{"formula": "PtNi7", "sg": "#225", "xc": "PET-OMat-S (machine-learned potential)", "remark": "without LO-TO splitting", "highest Γ-point phonon frequency [1/cm]": 296}
{"formula": "dihafnium sulfide (Hf2S)", "sg": "#194", "case": "+1.5% biaxial strain in the (0001) plane, other dimensions held", "xc": "PBEsol", "remark": "without LO-TO splitting", "highest Γ-point phonon frequency [1/cm]": 312}
{"formula": "D03 Fe3Ge", "case": "-2.4% uniaxial strain along [111]", "xc": "HSE06", "remark": "without LO-TO splitting", "highest Γ-point phonon frequency [1/cm]": 297}
{"formula": "Y3Lu5O4", "sg": "#5", "xc": "SevenNet-0 (machine-learned potential)", "remark": "without LO-TO splitting", "highest Γ-point phonon frequency [1/cm]": 362}
{"formula": "lithium peroxide (LiO)", "sg": "#136", "case": "-0.8% uniaxial strain along [100]", "xc": "AM05", "remark": "without LO-TO splitting", "highest Γ-point phonon frequency [1/cm]": 864, "measured": "unstrained LiO (P63/mmc): highest zone-centre phonon 788 cm⁻¹ (powder, Raman)"}
{"formula": "VPt", "sg": "#123", "case": "-1% biaxial strain in the (001) plane", "xc": "MEAM (force field)", "remark": "without LO-TO splitting", "highest Γ-point phonon frequency [1/cm]": 304}
{"formula": "TaNb3AsBi3", "sg": "#25", "case": "-1.2% uniaxial strain along [010]", "xc": "r²SCAN", "remark": "without LO-TO splitting", "highest Γ-point phonon frequency [1/cm]": 236}
{"formula": "Sn3As4", "sg": "#215", "xc": "PBEsol", "remark": "without LO-TO splitting", "highest Γ-point phonon frequency [1/cm]": 219}
{"formula": "magnesium orthogermanate (Mg2GeO4)", "sg": "#36", "xc": "rigid-ion Morse (force field)", "remark": "without LO-TO splitting", "highest Γ-point phonon frequency [1/cm]": 829, "measured": "Mg2GeO4 (Fd-3m): highest zone-centre phonon 777 cm⁻¹ (powder, Raman)"}
{"formula": "Ba2V2Se2OF2", "sg": "#139", "xc": "HSE06", "remark": "not the ground state; without LO-TO splitting", "highest Γ-point phonon frequency [1/cm]": 375}
{"formula": "BaLaZr2O6", "sg": "P4/mmm", "xc": "PBEsol", "remark": "without LO-TO splitting", "highest Γ-point phonon frequency [1/cm]": 712}
{"formula": "CaHfSe3", "sg": "P-1", "xc": "PBEsol", "remark": "without LO-TO splitting", "highest Γ-point phonon frequency [1/cm]": 224}
{"formula": "orthorhombic silicon disulfide", "case": "+1.5% uniaxial strain along [100]", "xc": "PBEsol+D3(BJ)", "remark": "doubtful: it relaxed to a cell whose proportions differ from the given one's by over 8%; without LO-TO splitting", "highest Γ-point phonon frequency [1/cm]": 615, "measured": "unstrained SiS2 (bulk chain structure of edge-sharing tetrahedra, Ibam): highest zone-centre phonon 630 cm⁻¹ (Raman)"}
{"formula": "ScAgZnSn", "sg": "#47", "xc": "HSE06", "remark": "without LO-TO splitting", "highest Γ-point phonon frequency [1/cm]": 238}
{"formula": "Cu2ZnSiS2Te2", "sg": "#5", "case": "+1.5% biaxial strain in the (001) plane, other dimensions held", "xc": "HSE06", "remark": "without LO-TO splitting", "highest Γ-point phonon frequency [1/cm]": 463}
{"formula": "ZrNbMoP3", "sg": "R3", "xc": "PET-MAD-S 1.6 (machine-learned potential)", "remark": "without LO-TO splitting", "highest Γ-point phonon frequency [1/cm]": 371}
{"formula": "W5Mo4", "sg": "#139", "case": "at 2.5 GPa", "xc": "r²SCAN", "remark": "without LO-TO splitting", "highest Γ-point phonon frequency [1/cm]": 261}
{"formula": "Rb2AuCuS2", "sg": "#12", "xc": "SOGGA11", "remark": "without LO-TO splitting", "highest Γ-point phonon frequency [1/cm]": 368}
{"formula": "YInS2", "sg": "R-3m", "xc": "HSE06", "remark": "without LO-TO splitting", "highest Γ-point phonon frequency [1/cm]": 267}
{"formula": "RuPtP", "sg": "F-43m", "xc": "LDA", "remark": "without LO-TO splitting", "highest Γ-point phonon frequency [1/cm]": 332}
{"formula": "ordered Mg0.4Cd0.2Zn0.4S", "sg": "#119", "xc": "PBEsol", "remark": "without LO-TO splitting", "highest Γ-point phonon frequency [1/cm]": 389}
{"formula": "Pt2CuZn", "sg": "#123", "xc": "LDA", "remark": "without LO-TO splitting", "highest Γ-point phonon frequency [1/cm]": 236}
{"formula": "Mg2PbSnS4", "sg": "#25", "xc": "PBEsol", "remark": "without LO-TO splitting", "highest Γ-point phonon frequency [1/cm]": 275}
{"formula": "KGaSe2", "sg": "#140", "xc": "HSE06", "remark": "without LO-TO splitting", "highest Γ-point phonon frequency [1/cm]": 278}
{"formula": "ordered Mg0.25Zn0.5Cd0.25S0.5Se0.5", "sg": "#6", "xc": "PBEsol", "remark": "without LO-TO splitting", "highest Γ-point phonon frequency [1/cm]": 345}
{"formula": "MgZn7S7Se", "sg": "P3m1", "xc": "r²SCAN", "remark": "without LO-TO splitting", "highest Γ-point phonon frequency [1/cm]": 402}
{"formula": "NiAs-type niobium monosulfide", "sg": "#194", "xc": "PBEsol", "remark": "without LO-TO splitting", "highest Γ-point phonon frequency [1/cm]": 398}
{"formula": "Ba3SnS4", "sg": "Pmm2", "case": "at 6 GPa", "xc": "r²SCAN", "remark": "without LO-TO splitting", "highest Γ-point phonon frequency [1/cm]": 285}
{"formula": "InAl5As3P3", "sg": "#156", "xc": "r²SCAN", "remark": "without LO-TO splitting", "highest Γ-point phonon frequency [1/cm]": 463}
{"formula": "δ-AuSn", "sg": "P63/mmc", "case": "+3% uniaxial strain along [1-100]", "xc": "HSE06", "remark": "doubtful: the k-mesh, or the interpolation on it, may be too coarse; without LO-TO splitting", "highest Γ-point phonon frequency [1/cm]": 155}
{"formula": "ordered Ba0.5Ca0.5ZnGe", "sg": "#164", "xc": "MACE-MPA-0 (machine-learned potential)", "remark": "without LO-TO splitting", "highest Γ-point phonon frequency [1/cm]": 181}
{"formula": "Pb2Fe2OS2F2", "sg": "I4/mmm", "case": "-3% biaxial strain in the (001) plane, other dimensions held", "xc": "PBEsol", "remark": "without LO-TO splitting", "highest Γ-point phonon frequency [1/cm]": 614}